Simulation summary

Rh3P3I5F in P31m, No. 157
functional: rVV10
atomic volume: 25.2 A^3/atom

CsNa2RhCl6 in R-3
functional: MACE-MPA-0 (machine-learned potential)
atomic volume: 32.4 A^3/atom

MoPd in Pmma
functional: HSE06
atomic volume: 14.8 A^3/atom

W3Rh in Pm-3n, No. 223
functional: HSE06
atomic volume: 15.3 A^3/atom

SiTe2 in Ibam
functional: rVV10
atomic volume: 34.6 A^3/atom

HgTlAlSeTe3 in P1, No. 1
functional: TM
atomic volume: 31.7 A^3/atom

Hf2N2Te in P63/mmc, No. 194
functional: PBEsol
atomic volume: 15.9 A^3/atom

In2NbVO8 in P2, No. 3
functional: r2SCAN
atomic volume: 11.6 A^3/atom

V3Mo2 in R-3m, No. 166
functional: SevenNet-0 (machine-learned potential)
atomic volume: 14.4 A^3/atom

GaAl3AsSb3 in P3m1
functional: MACE-MPA-0 (machine-learned potential)
atomic volume: 28.5 A^3/atom

V4ZnInN2 in P-6m2
functional: LDA
atomic volume: 11.8 A^3/atom

Ca3HfZr2Sb6 in Cm
functional: r2SCAN
atomic volume: 28.6 A^3/atom

I2Br in C2
functional: LDA
atomic volume: 35.8 A^3/atom

ZnHfSb in P4/nmm, No. 129
functional: PET-OMAD-S (machine-learned potential)
atomic volume: 20.6 A^3/atom

zinc-blende ZnSe in F-43m, No. 216, -1.5% uniaxial strain along [001]
functional: SOGGA
atomic volume: 22.1 A^3/atom
measured: unstrained ZnSe (F-43m): volume 22.55 Å³/atom (diffraction)

CdZn3STe3 in R3m
functional: HSE06
atomic volume: 28.0 A^3/atom

Pb2H2O2ClBr in P3m1, No. 156
functional: OFR2
atomic volume: 18.9 A^3/atom

SrAg2Te2 in P-3m1, No. 164
functional: PBEsol
atomic volume: 28.0 A^3/atom

Na2BaO2 in P-3m1, No. 164
functional: HSE06
atomic volume: 16.8 A^3/atom

In3Al2AsSb4 in R3m, -1% biaxial strain in the (0001) plane
functional: r2SCAN
atomic volume: 31.0 A^3/atom

Y2PtPdP2 in P-6m2, No. 187
functional: r2SCAN
atomic volume: 18.9 A^3/atom

InB4P5 in R3m, No. 160
functional: PET-OMat-S (machine-learned potential)
atomic volume: 14.4 A^3/atom

Cu2MgO4 in I41/amd
functional: r2SCAN
atomic volume: 11.2 A^3/atom

SrSb in P63/mmc, No. 194
functional: PET-MAD-S 1.6 (machine-learned potential)
atomic volume: 37.0 A^3/atom

BaSrSn2N4 in I-4, +1% uniaxial strain along [110]
functional: PET-MAD-S 1.6 (machine-learned potential)
atomic volume: 17.7 A^3/atom

AuTaO3 in R-3c
functional: SevenNet-l3i5+D3(BJ) (machine-learned potential)
atomic volume: 12.3 A^3/atom

TaVCN in P-3m1, No. 164
functional: PBEsol
atomic volume: 10.0 A^3/atom

BaSr3Sn2Te6 in Cm, No. 8
functional: PBEsol
atomic volume: 35.6 A^3/atom

Li4AgCl5 in R-3m, No. 166
functional: r2SCAN+D3(BJ)-ATM
atomic volume: 17.3 A^3/atom

NbZrCGe in P-6m2, No. 187
functional: PBEsol
atomic volume: 15.0 A^3/atom

InGa3P4 in Pm, No. 6, at 3 GPa
functional: PET-OMat-S (machine-learned potential)
atomic volume: 21.4 A^3/atom

hexagonal close-packed palladium
functional: PBEsol
atomic volume: 14.6 A^3/atom
measured: Pd (Fm-3m): volume 14.75 Å³/atom (diffraction)